{"compound": "PdLaSbO6", "space_group": "P312, No. 149", "method": "r²SCAN", "computed direct band gap with SOC [eV]": 2.17}
{"compound": "thorium oxide telluride (ThOTe)", "space_group": "P4/nmm, No. 129", "method": "r2SCAN+rVV10", "computed direct band gap with SOC [eV]": 0.27, "expt.": "optical gap 1.45 eV (at an unstated temperature, by optical absorption, on a single crystal)"}
{"compound": "CaBa2Te3", "space_group": "P-3m1, No. 164", "method": "r2SCAN+rVV10", "computed direct band gap with SOC [eV]": 2.16}
{"compound": "SnHgAg2SeS3", "space_group": "Cm, No. 8", "method": "r2SCAN+rVV10", "computed direct band gap with SOC [eV]": 0.18}
{"compound": "HgZnTe2", "space_group": "Pmn21", "method": "r2SCAN+rVV10", "computed direct band gap with SOC [eV]": 0.28}
{"compound": "InBiTeO6", "space_group": "P-31c, No. 163", "method": "r²SCAN", "computed direct band gap with SOC [eV]": 2.58}
{"compound": "CuGaTeSe", "space_group": "Cc", "method": "r2SCAN+rVV10", "computed direct band gap with SOC [eV]": 0.59, "expt.": "CuGaTeSe (I-42d): band gap 1.5 eV (film, optical transmittance and reflectance)"}
{"compound": "PbNa6O5", "space_group": "I4mm, No. 107", "method": "r²SCAN", "computed direct band gap with SOC [eV]": 1.78}
{"compound": "Sn2Tl2S3", "space_group": "C2/c, No. 15", "method": "r2SCAN+rVV10", "computed direct band gap with SOC [eV]": 1.04}
{"compound": "hafnium disulphide (HfS2)", "space_group": "P21/m, No. 11", "method": "r²SCAN", "computed direct band gap with SOC [eV]": 1.72}
{"compound": "Ba3Bi2O8", "space_group": "R-3m", "method": "r²SCAN", "computed direct band gap with SOC [eV]": 1.92}
{"compound": "NbZrBi3O9", "space_group": "P21, No. 4", "method": "r²SCAN", "computed direct band gap with SOC [eV]": 3.01}
{"compound": "Sn3Ti7O20", "space_group": "Cmmm, No. 65", "method": "r²SCAN", "computed direct band gap with SOC [eV]": 2.11}
{"compound": "matlockite lead fluorochloride", "method": "r²SCAN", "computed direct band gap with SOC [eV]": 3.56, "expt.": "band gap 5.2 eV (single crystal, reflection spectroscopy)"}
{"compound": "HfTl3F7", "space_group": "R3m, No. 160", "method": "r²SCAN", "computed direct band gap with SOC [eV]": 3.74}
{"compound": "BaIn2Te4", "space_group": "Cccm", "method": "r2SCAN+rVV10", "computed direct band gap with SOC [eV]": 1.32}